Task: estimate the r2SCANh result for TlCu$_{15}$Zn$_{8}$Sn$_{8}$S$_{32}$ (P$\bar{4}$, no. 81).
Answer: formation energy -0.58 eV/atom

Task: estimate the DFT-r2SCAN result for the (001) facet of Sc(SH)S (I4$_{1}$md, no. 109).
Answer: surface energy 0.49 J/m2

Q: What does r2SCAN+rVV10 give for ordered Sr$_{0.75}$Ca$_{0.25}$Bi$_{3}$ (P4/mmm, no. 123)?
A: The bulk modulus is 49 GPa.

Q: What does DFT-r2SCAN give for MgAl$_{2}$SnO$_{6}$ (R3, no. 146)?
A: The formation energy is -2.77 eV/atom.

Task: estimate the G0W0 from r2SCAN, with the vacuum from r2SCAN result for the (0001) surface of Bi2Mg4O9 (P-3c1).
Answer: ionisation energy by G0W0 7.21 eV and electron affinity by G0W0 3.88 eV

Q: What does DFT-r2SCAN give for cubic Laves phase YbNi$_{2}$?
A: The formation energy is -0.29 eV/atom.
Measurements on it find a formation enthalpy of -96.01 kJ/mol, or -0.3317 eV/atom (Knudsen effusion vapour pressures).

Task: estimate the DFT-r2SCAN result for Zn3WN4 (Pmn21).
Answer: net magnetic moment 0.00 μB/atom

Q: What does DFT-r2SCAN give for SeO$_{2}$ (Pmc2$_{1}$, no. 26)?
A: The formation energy is -0.70 eV/atom.
Experimentally, SeO2 (P42/mbc) has a formation enthalpy of -225.4 kJ/mol (298 K).

Q: What does DFT-HSE06 give for Zn$_{4}$Ga$_{6}$O$_{12}$S (I$\bar{4}$3m, no. 217)?
A: The computed band gap is 4.02 eV.

Task: estimate the a learned potential (on structures that it relaxed and DFT didn't) result for Y$_{4}$HfN$_{5}$ (R$\bar{3}$m, no. 166) (ion: N, by: vacancy, directions: 1).
Answer: migration barrier for N by vacancies along the easiest path, by a learned potential 3.46 eV

Q: What does DFT-r2SCAN give for the (3$\bar{1}$$\bar{2}$1) facet of Ra$_{9}$Pd$_{6}$O$_{2}$ (R$\bar{3}$, no. 148)?
A: The work function is 2.33 eV.

Q: What does r2SCAN+rVV10 give for Bi$_{2}$GeTe$_{5}$ (P$\bar{1}$, no. 2)?
A: The volume is 35.4 Å³/atom.

Task: estimate the DFT-r2SCAN result for the (110) facet of La$_{2}$SnO (C2/c, no. 15).
Answer: work function 3.10 eV

Q: What does DFT-r2SCAN give for ScZr$_{2}$V$_{3}$N$_{3}$ (Pmmn, no. 59)?
A: The computed band gap is 0.00 eV.

Q: What does the study of adsorption in HSE06 (starting from r2SCAN's structures) give for the (001) facet of CuGeAsTe (C2/m, no. 12)?
A: The adsorption energy of COOH by HSE06 is -0.22 eV, the adsorption energy of HCOO by HSE06 is -0.14 eV and the adsorption energy of COOH less that of HCOO by HSE06 is -0.08 eV.

Task: estimate the DFT-r2SCAN result for FeCoB$_{8}$ (P2/m, no. 10).
Answer: net magnetic moment 0.15 μB/atom

Q: What does DFT-r2SCAN give for the (110) surface of YPd2Cu6Au4 (Immm)?
A: The surface energy is 1.31 J/m2.

Task: estimate the DFT-HSE06 result for Ba$_{18}$Y$_{11}$RhMo$_{6}$O$_{54}$ (P$\bar{1}$, no. 2).
Answer: computed band gap with spin-orbit coupling 1.70 eV

Q: What does RPBE give for the (0001) surface of Bi5NiPd10Te7 (P3m1)?
A: The adsorption energy of OOH by RPBE is 4.29 eV.

Q: What does DFT-r2SCAN give for LiRhSiO4 (#62)?
A: The volume is 9.8 Å³/atom.

Task: estimate the DFT-r2SCAN result for the (20$\bar{1}$) facet of Nb$_{3}$O$_{7}$ (C2/m, no. 12).
Answer: work function 3.13 eV

Q: What does r2SCANh give for NaIn$_{7}$V$_{7}$O$_{28}$(ClO$_{4}$) (P1, no. 1)?
A: The formation energy is -2.04 eV/atom.

Q: What does DFT-r2SCAN give for orthorhombic NaTaO$_{3}$ (Pnma, no. 62)?
A: The hole self-trapping energy is 0.58 eV and the depth of the self-trapped hole's level is 1.81 eV.

Task: estimate the DFT-r2SCAN result for Fe$_{3}$Co$_{4}$Ga (P4/mmm, no. 123).
Answer: density 8.56 g/cm³, energy above competing phases 0 meV/atom, cohesive energy 4.71 eV/atom and states at Fermi level 0.17 per eV per atom